Simulation summary

Zr3CN [R3m]
functional: PET-OMat-S (machine-learned potential)
V/N: 15 Å3/atom

GaAlIn2O6 [R3]
functional: MACE-MPA-0 (machine-learned potential)
V/N: 11 Å3/atom

FeCoPdPtB4 [P1], 2 + 2 superlattice
functional: SevenNet-0 (machine-learned potential)
remark: doubtful: it relaxed to a cell whose proportions differ from the given one's by over 8%
V/N: 10 Å3/atom

palladium(II) bromide [R-3m]
functional: DFT-LDA
V/N: 22 Å3/atom
experimental value: PdBr2 (C2/c): volume 27.39 Å³/atom (diffraction)

NbHfCN [R3m]
functional: PET-OMat-S (machine-learned potential)
V/N: 12 Å3/atom

WZ gallium arsenide
functional: GGA-PBEsol
V/N: 23 Å3/atom
experimental value: GaAs (F-43m): volume 22.59 Å³/atom (diffraction)

Pt2NiPdSi2 [P-4m2], 1 + 1 superlattice
functional: GGA-PBEsol
V/N: 15 Å3/atom

PdBrCl [P2/c], 2 + 2 superlattice
functional: DFT-LDA
V/N: 23 Å3/atom

rutile (titanium dioxide)
functional: PBE+D3(BJ)-ATM
V/N: 10 Å3/atom
experimental value: volume 10.39 Å³/atom (300 K, diffraction)

ZrHfSeSTe2 [Pm], periodic 1/1 multilayer
functional: DFT-LDA
V/N: 25 Å3/atom

Cs2SnBr3Cl3 [R-3m], 2 + 2 superlattice
functional: PET-MAD-S 1.6 (machine-learned potential)
V/N: 34 Å3/atom

rocksalt hafnium nitride [Fm-3m]
functional: GGA-PBEsol
remark: doubtful
V/N: 11 Å3/atom
experimental value: volume 11.53 Å³/atom (diffraction)

MoWSe4 [P-6m2]
functional: r2SCAN+rVV10
V/N: 21 Å3/atom

Sn2Pd2AuCuAg2 [Pm], periodic 2/2 multilayer
functional: GGA-PBEsol
V/N: 17 Å3/atom

epsilon-tantalum nitride [P-62m]
functional: GGA-PBE
V/N: 12 Å3/atom
experimental value: volume 11.34 Å³/atom (diffraction)

Mg2LiAu [Fm-3m], 1 + 1 superlattice
functional: GGA-PBEsol
V/N: 17 Å3/atom

InGaScN3 [Pm], periodic 1/1 multilayer
functional: GGA-PBE
V/N: 14 Å3/atom

Ni2FeMn [I4/mmm]
functional: GGA-PBE
V/N: 12 Å3/atom

VHfTaC2 [R3m]
functional: r²SCAN
V/N: 12 Å3/atom

niobium gallium carbide MAX phase
functional: PET-OMat-S (machine-learned potential)
V/N: 15 Å3/atom

CrB-type nickel monoboride
functional: MACE-MPA-0 (machine-learned potential)
V/N: 8 Å3/atom
experimental value: volume 8.02 Å³/atom (diffraction)

anatase hafnium oxide [I4_1/amd]
functional: PET-MAD-S 1.6 (machine-learned potential)
V/N: 14 Å3/atom
experimental value: HfO2 (P21/c): volume 11.53 Å³/atom (diffraction)

In2Al4As4BiP [P3m1], periodic 1/1 multilayer
functional: PET-OMat-S (machine-learned potential)
V/N: 26 Å3/atom

WMoN2 [P3m1], periodic 2/2 multilayer
functional: PET-OMat-S (machine-learned potential)
V/N: 10 Å3/atom